Simulation summary

Compound  Symmetry  Functional  Cell volume per atom [Å³/atom]  lab value
Fe9Ge  C2/m  r²SCAN  11.8  -
Tl2Ni(H2P2O7)2·2H2O  P-1, triclinic  r²SCAN+U+rVV10  11.3  -
Cs4Co3F10  Cmce, orthorhombic  HSE06  18.9  volume = 18.42 Å³/atom (293 K, diffraction)
strontium orthoarsenate  R-3m, rhombohedral  r²SCAN  13.9  -
Ti3Pd5  P4/mmm, tetragonal  r²SCAN  15.3  -
V2GaSn2  Cmce  r²SCAN  17.8  volume = 17.69 Å³/atom (diffraction)
YHf3N4  R-3m, rhombohedral  r²SCAN  12.2  -
Co3Pt  Pm-3m, cubic  r²SCAN  12.2  -
τ-Mo2Co21B6  -  r²SCAN  9.7  -
SrAl2As2O7  R-3, rhombohedral  r²SCAN  15.3  -
HgSnBi2  P4/mmm, tetragonal  r²SCAN+rVV10  30.9  -
Hf2Ti3Ge4  P21/c, monoclinic  r²SCAN  16.8  -
Ti4MoC5  I4/m  r²SCAN  10.1  -
Sr3InP3  Pnma, orthorhombic  r²SCAN  27.8  volume = 27.47 Å³/atom (diffraction)
TlPbSe2  Cmcm  r²SCAN+rVV10  30.2  -
Mn2Rh  Cmcm, orthorhombic  r²SCAN  13.9  -
V2WO8  Cm  r²SCAN+U  13.0  -
monoclinic yttrium oxide hydroxide  -  r²SCAN  11.0  -
β-WB  Cmcm  r²SCAN  10.3  WB (I41/amd): volume = 10.27 Å³/atom (diffraction)
BaV3O8  Cm, monoclinic  r²SCAN  12.9  -
HfRh6Ge3P  P-6m2, hexagonal  r²SCAN  14.7  -
Y2NiRu3  R-3m, rhombohedral  r²SCAN  17.0  -
MnNi4Al3  Im-3m, cubic  r²SCAN  11.9  -
MgNb2B6  P6/mmm, hexagonal  r²SCAN  9.4  -